Simulation summary

r²SCAN predicts that a neutral O vacancy in BaLaGaO4 [P212121] has a change of the net moment by a vacancy of 0.00 μB.
r²SCAN gives Bi₃FeNb₁₂O₃₆(102̄) surface [P1] (remark: may be polar) a surface energy of 0.8 J/m².
In experiments on Ba2InSbSe5 (Cmc21), the band gap is 1.92 eV (powder). In experiments on Ba2InSbSe5 (orthorhombic), the density is 5.65 g/cm³ (153 K, calculated from X-ray cell). r2SCANh predicts that Ba₂InSbSe₅ [Cmc2₁] has a calculated least direct gap of 2.15 eV, a calculated band gap with spin-orbit coupling of 1.60 eV, a density of 5.48 g/cm³ and an energy above competing phases of 1 meV/atom.
HSE06 gives TlLaHfO4 [P4/nmm] a calculated least direct gap of 3.03 eV.
r2SCAN+U gives NiAs₂O₄(110) surface [P4₂/mbc] a surface energy of 0.4 J/m².
r2SCAN+rVV10 gives TlZnAsO4 [P21] a net magnetic moment of 0.0 μB per atom.
r²SCAN predicts that Y2Pd5Au5 [C2/m] has a formation energy of -0.6 eV per atom.
In the lab, AgInSe2 (I-42d) shows a band gap of 1.18 eV. In the lab, AgInSe2 (chalcopyrite, I-42d) shows a band gap of 1.24 eV. HSE06 predicts that AgInSe₂ (AISe) [R3̄m] has a calculated least direct gap of 0.27 eV and a calculated band gap with spin-orbit coupling of 0.15 eV.
r²SCAN predicts that Zn₃Ti₂O₇ [Cmc2₁] has a density of 5.49 g/cm³, an energy above competing phases of 68 meV/atom and a cohesive energy of 5.23 eV/atom.
r2SCAN+D4 gives YAlC [Cmcm] a net magnetic moment of 0.0 μB per atom.
r²SCAN predicts that AgPt₂Se₃ [P3̄m1] has a formation energy of -0.4 eV per atom.
r²SCAN predicts that the (110) surface of PtGa [P213] has a surface energy of 1.3 J/m².
r²SCAN predicts that Ga₂TeSe₂(100) surface [I4₁md] has a surface energy of 0.5 J/m².
r2SCAN+rVV10 predicts that BaB2S4 [Cc] has a density of 3.25 g/cm³, an energy above competing phases of -21 meV/atom and a cohesive energy of 5.04 eV/atom.
r²SCAN gives CsCl-type LuAg a net magnetic moment of 0.0 μB per atom.
r²SCAN gives Pd2Be [I4/mmm] a shear modulus of 70 GPa and a Young's modulus of 187 GPa.
r2SCAN, without spin-orbit coupling, over all directions gives Ca₄ZnO₅ [I4] a mean electron effective mass of 0.45 electron masses.
r²SCAN predicts that AuAl₁₆Ti₇O₄₀(100) surface [Fmm2] has a surface energy of 1.2 J/m².
r²SCAN gives CuAl7W12O48 [P1] a volume of 15 Å³ per atom.
r²SCAN predicts that L12 Cu₃Au(221) surface has a work function of 4.7 eV.
GGA-PBEsol predicts that Ba3MgIr2O9 [P63/mmc] has a density of 8.03 g/cm³, an energy above competing phases of -6 meV/atom and a states at Fermi level of 0.47 per eV per atom.
r2SCANh gives Ba₇SnTa₁₆O₄₈ [P3̄1m] a density of 7.10 g/cm³ and an energy above competing phases of 30 meV/atom.
r²SCAN gives Nb₃NiSi₃ [C2/m] a calculated band gap of 0.0 eV.
GW (G0W0 from r2SCAN) gives Zn₂HfO₄ [C2/m] (start: r²SCAN) a calculated band gap of 5.1 eV.
Measurements on As2Se3 (P21/c) find a density of 4.85 g/cm³ (monoclinic, single crystal, 293 K). r2SCAN+D4 gives monoclinic diarsenic triselenide [P2₁/c] a density of 4.83 g/cm³ and an energy above competing phases of -32 meV/atom.
r²SCAN predicts that the (10-2) surface of Ti3VMo [P21/m] has a work function of 3.9 eV.
HSE06 predicts that Ag₁₆ScGa₇B₈Se₃₂ [I4̄] has a net magnetic moment of 0.0 μB per atom.
r²SCAN gives the (001) surface of La5N4F [Immm] a work function of 2.1 eV.
HSE06 predicts that Tl₂Mo₂TeO₉ [P2₁/c] has a calculated band gap of 3.1 eV.
r2SCAN+DMFT at 600 K with a fixed double counting predicts that Fe₃Zn₅ [Cmmm] (double counting: fixed, kelvin: 600) has a magnetic ions' share of the states at the poorer edge of the gap by DMFT, taken as 0 if there is no gap or a wide band sets it of 0.00 %.
r²SCAN predicts that D03-ordered triiron aluminide(210) surface has a surface energy of 2.2 J/m².
a hydrogen-like model (on r2SCAN+rVV10's band mass) gives the point defect Cuᵢ in Ag₃InGa₂Se₆ [I4̄] (remark: a hydrogen-like estimate) a defect's donor level by DD-RSH-CAM, below the conduction-band bottom of 0.01 eV and a defect's deepest level by DD-RSH-CAM, from the nearer band edge of 0.01 eV.